DFT results

Within HSE06@PBE, Na4SnO4 (sodium orthostannate) (#2) (uniaxial [001] strain of -4.5%) is found to have a calculated band-gap energy of 3.8 eV. ZnPbSe2 (#156) was studied in DFT-HSE06, where its calculated band-gap energy equals 0.0 eV. Within DFT-PBEsol, SrAg4AsBi (#160) is found to have a calculated band-gap energy of 0.0 eV. SnTiCo (#194) (+1% (10-10) biaxial strain) was studied in DFT-PBE, where its calculated band-gap energy equals 0.0 eV. Within DFT-PBEsol, Bi4AsO4Br (#12) (at p = 0.5 GPa) is found to have a calculated band-gap energy of 0.0 eV. Within vdW-DF-C09, PbTiO3 (lead titanium oxide) (#99) (+3.6% (001) biaxial strain) is found to have a calculated band-gap energy of 1.5 eV. 2H-indium(III) arsenide was studied in DFT-HSE06, where its calculated band-gap energy equals 0.2 eV. In the lab, InAs (wurtzite, P63mc) shows a band gap of 0.48 eV (nanostructure, 10 K, polarized photocurrent spectroscopy). Within HSE06@PBE, AlGaZnSe4 (#82) (at p = 2 GPa) is found to have a calculated band-gap energy of 3.0 eV. Within HSE06@PBE, SnGeO4 (#65) (uniaxial [100] strain of +1.5%) is found to have a calculated band-gap energy of 2.2 eV. Within GW (G0W0@PBE), rock-salt CsCl (Fm-3m) is found to have a calculated band-gap energy of 7.5 eV. Experimentally, CsCl (Pm-3m) has a band gap of 8.2 eV. GeC3O8 (#5) (+3% (001) biaxial strain) was studied in HSE06@PBE, where its calculated band-gap energy equals 6.5 eV. MgAg2GeTe4 (I-4) (-0.8% biaxial strain in the (001) plane) was studied in HSE06@PBE (remark: doubtful: the step to a band edge, which was taken from another method's bands, may not hold here), where its calculated band-gap energy equals 1.0 eV. Within HSE06@PBE, HfAl2BaO6 (#44) is found to have a calculated band-gap energy of 5.7 eV. NiPdSi2 (#99) (at p = 1.5 GPa) was studied in DFT-r2SCAN, where its calculated band-gap energy equals 0.0 eV. Within DFT-PBE, a sheet of SnGeO2 (+1.2% uniaxial strain along a shortest lattice vector) is found to have a calculated band-gap energy of 2.9 eV. Within HSE06@PBE, SiO2 (silicon dioxide) (#46) is found to have a calculated band-gap energy of 7.4 eV. As measured, SiO2 (amorphous) has a band gap of 8.9 eV (approximate). Within PBE0@PBE, LiAu7O4 (C2/m) is found to have a calculated band-gap energy of 2.1 eV. rock-salt strontium monotelluride (-1.5% (001) biaxial strain) was studied in GW (G0W0@PBE), where its calculated band-gap energy equals 2.7 eV. In the lab, unstrained SrTe (Fm-3m) shows a smallest direct gap of 3.6 eV (optical spectroscopy). Within DFT-r2SCAN, AlB2-type zirconium boride (#191) (uniaxial [11-20] strain of +2.4%) is found to have a calculated band-gap energy of 0.0 eV. Within PBE+D3(BJ), CdSe (P63/mmc) is found to have a calculated band-gap energy of 0.2 eV. Measurements on CdSe (hexagonal, point group 6mm) find a band gap of 1.75 eV (single crystal, 298 K, direct). Within DFT-r2SCAN, a freestanding sheet of W2Se3Te is found to have a calculated band-gap energy of 1.5 eV. SnGe2O6 (#5) (under biaxial strain of +2% in the (010) plane, other dimensions fixed) was studied in TPSS, where its calculated band-gap energy equals 2.6 eV. A freestanding sheet of Cd2PCl (+0.8% in-plane uniaxial strain perpendicular to the shortest lattice vector) was studied in MS2, where its calculated band-gap energy equals 0.2 eV. Within DFT-HSE06, SiGe (#156) is found to have a calculated band-gap energy of 1.2 eV. Experimentally, Si0.5Ge0.5 (alloy, amorphous) has an optical gap of 1.43 eV (film, hydrogenated a-Si,Ge:H, about 50 at.% Ge, magnetron sputtered, Tauc plot). PbZnO2 (#99) (uniaxial [110] strain of +0.8%) was studied in rev-vdW-DF2, where its calculated band-gap energy equals 1.6 eV. Within DFT-PBE, SnSi2O6 (#21) (lattice fixed to that of TiSi2O6) is found to have a calculated band-gap energy of 3.3 eV. NaAs (#19) (at p = 2 GPa) was studied in PBE0@PBE (remark: doubtful: the cell may not be fully relaxed), where its calculated band-gap energy equals 1.8 eV. GaAlIn2N4 (#156) (uniaxial [11-20] strain of -0.8%) was studied in DFT-PBEsol, where its calculated band-gap energy equals 0.6 eV. Within revPBE, SnZrCa2O6 (#25) is found to have a calculated band-gap energy of 2.6 eV. Within DFT-r2SCAN, Nb2Ta3C5 (#166) (+1% (0001) biaxial strain) is found to have a calculated band-gap energy of 0.0 eV. Within PBE+D3, CdTe (cadmium(II) telluride) (#180) (remark: doubtful: the gap is so narrow that the bands may be crossed or inverted) is found to have a calculated band-gap energy of 0.1 eV. Experimentally, CdTe (phase not stated) has a band gap of 1.44 eV (298 K, one of two polymorphs). Within DFT (LDA), WSeTe (P-6m2) is found to have a calculated band-gap energy of 0.7 eV.